DFT results

Within AM05, the point defect P_Se (site 2 of 2) in S₃Se₂Te₃Zn₈ [Pm, no. 6] (1/4 substitution) is found to have a calculated largest spacing between adjacent energy levels near the Fermi level of 0.805 eV and a calculated ε(lowest unoccupied) − ε(highest occupied) of 0.000 eV.

Experiment gives undoped AsCu3S4 (Pmn21) a band gap of 1.24 eV. Within HSE06, the point defect I_S (site 2 of 3) in enargite AsCu₃S₄ (1/16 substitution) is found to have a calculated largest spacing between adjacent energy levels near the Fermi level of 1.067 eV and a calculated ε(lowest unoccupied) − ε(highest occupied) of 0.000 eV.